Computed values

According to DFT-r2SCAN, the (20-1) face of Sc3NiGe3 (No. 12) (spin polarisation off) has a surface energy σ of 1.10 J/m².
According to DFT-r2SCAN, the (40-1) surface of FeCo6 (C2/m) has a surface energy σ of 2.50 J/m².
Experimentally, Pt3Ga (P4/mbm) has a volume of 14.76 Å³/atom (diffraction). At the DFT-r2SCAN level, L12 Pt3Ga (No. 221) shows a mean atomic volume of 14.9 A^3/atom.
According to DFT-r2SCAN, a neutral copper monovacancy (VCu) in wurtzite-stannite copper cadmium tin sulphide (in the copper-rich limit) has a formation energy of 0.64 eV.
At the RPBE level, the (100) face of testibiopalladite (PdSbTe) shows a work function of 4.48 eV.
According to DFT-r2SCAN, CrMn4Co10Si5 (No. 166) has a lowest formation energy of an AB + BA antisite defect pair of -0.01 eV.
When Mn3GaC (Pm-3m) is measured, the saturation moment per atom is 0.6622 μB (powder, in a saturating field, 4.2 K, high-field magnetisation). At the r2SCAN+rVV10 level, Mn3GaC (Pm-3m) shows a net magnetization of 0.00 μB per atom.
According to r2SCAN+rVV10, the (001) face of Hg2CdZnS4 (No. 121) has an EA (semi-local DFT) of 4.97 eV and a semilocal ionization energy of 5.72 eV.